DFT results

| formula | space group | system | method | result | expt. |
|---|---|---|---|---|---|
| indium | #229 | +2% axial strain along [111] at fixed cross-section | PBEsol | N(E) within ~0.2 eV of E_F 0.455 states/eV per atom; average Fermi velocity 15.08 10⁵ m/s; energy relative to the unstrained structure 1.890 meV/atom; uniaxial stress σ (positive in tension) 0.968 GPa | - |
| Ge2PBr | - | sheet | LDA | CBM depth below vacuum 4.56 eV | - |
| spinel iron chromium sulfide | #227 | - | LAK | N(E) within ~0.4 eV of E_F 0.397 states/eV per atom; spin polarisation of the electronic states near the Fermi level 99.97 %; maximum site-projected spin moment 3.514 μ_B | ordered moment 4.2 μB (powder, for Fe, neutron diffraction) |
| ReSTe | - | atomically thin sheet | vdW-DF-cx | calculated bandgap energy 0.00 eV | - |
| PbPS3 | - | atomically thin sheet | PBE | average nearest-neighbor distance 2.243 angstrom; thickness t measured between outermost atomic centres 3.424 angstrom; lattice constant a 6.726 angstrom; mean distance between the lead site and the 6 closest atoms 3.031 angstrom | - |
| sodium tantalum niobium oxide (Na2TaNbO6) | #5 | - | MACE-MPA-0 (machine-learned potential) | heat of formation -2.65 eV/atom | - |
| SnGeO2 | P4/nmm | -0.8% biaxial strain in the (001) plane | LDA | effective mass of electrons 0.23 mₑ | - |
| Mn2RhCo5B2 | P4/mbm | - | PBE | atomic volume 10.7 A^3/atom | - |
| γ-TaNO | - | - | HSE06@PBE | calculated E_g^dir 3.794 eV | smallest direct gap 2.59 eV (powder, optical) |
| gray tin (tin) | - | - | PBEsol | atomic volume 34.7 A^3/atom | volume 34.19 Å³/atom (diffraction) |
| Li2H2SeO5 | #4 | under uniaxial strain of -0.8% in the [001] direction | PBEsol | effective mass of electrons 0.75 mₑ | - |
| γ-Si3N4 | Fd-3m | +0.75% biaxial strain in the (001) plane | r2SCAN+D3(BJ) | calculated E_g^dir 3.922 eV | unstrained Si3N4 (Fd-3m): band gap 4.85 eV (powder, soft X-ray emission and absorption) |